DFT results

Formula  Symmetry  System  Theory  Atomic volume [Å³ per atom]  experiment
triclinic Mn7Br13  P1  -  r2SCAN+U+rVV10  27.0  -
InTeF7  P-1  -  r2SCAN+rVV10  15.2  -
orthorhombic Mn2Fe2O5  Cmcm  -  r2SCAN+rVV10  10.0  -
CsNaO  R-3m  -  vdW-DF3-opt2  23.1  -
cubic BaLaMnFeO6  F-43m  -  r2SCAN  11.9  -
monoclinic Li5MnO4  C2/m  -  PBE  9.9  -
cubic V3Be  Pm-3n  -  PBE  12.3  -
K2CuAuBr6  P21/c  -  r2SCAN+rVV10  29.2  -
cubic ordered Hg0.8Cd0.2  P213  -  r2SCAN  26.0  -
HoPt2Ge  P63/mmc  -  PBE  18.8  -
hexagonal BaCuSb  P63/mmc  -  PBEsol  28.0  -
hexagonal Ba3Rh(CN)3  P63/m  -  r2SCAN  21.6  -
Ca3TlAs  Cmcm  -  r2SCAN  28.4  -
hexagonal NbMoSi4  P6422  -  r2SCAN  13.9  -
monoclinic Sc3IrC4  C2/m  -  PBE  11.7  volume = 11.57 Å³/atom (diffraction)
hexagonal VMnAs  P-62m  -  LDA  12.3  VMnAs (P4/nmm): volume = 14.97 Å³/atom (diffraction)
orthorhombic potassium sodium niobate  Imm2  -  r2SCAN  12.7  -
trigonal MnTi2Te6  P-3m1  -  r2SCAN+rVV10  27.2  -
trigonal ZrTiCl  P-3m1  -  vdW-DF-cx  20.2  -
orthorhombic magnesium orthotitanate  Pbam  -  r2SCAN  10.2  -
tetragonal VCr4  I4/m  no spin  PBE  11.9  -
trigonal ScMg5Pt6Sn3  P31m  -  PBE  19.5  -
KBF2(OH)2  Cc  -  r2SCAN+rVV10  11.2  -
Lu2Mo3O12  R32  -  PBE  21.3  -
orthorhombic K4PtSe5  Pmma  no spin  r2SCAN+rVV10  27.5  -
monoclinic Cd2Mn5Fe2S10  C2  -  r2SCAN+rVV10  21.8  -
tetragonal TiSn2O6  P42/mnm  -  PBE  11.9  -
orthorhombic Cs2TiSe3  Cmcm  -  HSEsol  33.9  -
CrNiB  Cmcm  -  r2SCAN  9.3  -
trigonal LuBiO3  P3m1  -  r2SCAN  14.1  -
trigonal BiMnAsO6  P312  -  r2SCAN+U  11.8  -
triclinic Cs9Ni8O17  P1  -  r2SCAN  22.1  -